{"formula": "Ti-Pt compound TiPt8", "sg": "I4/mmm, #139", "xc": "r2SCAN", "unit-cell edge length a [Å]": 8.3549, "lattice constant c [Å]": 3.9093, "experiment": "a = 8.312, c = 3.897 Å (diffraction)"}
{"formula": "zinc- and hafnium-codoped wurtzite GaN, with 12.5% and 12.5% of cation sites occupied, respectively", "case": "cell and ions relaxed to zero stress, single Ga36Zn6Hf6N48 SQS cell", "xc": "LDA", "remark": "not checked against measurements", "cell parameter a [Å]": 3.214, "c [Å]": 5.159}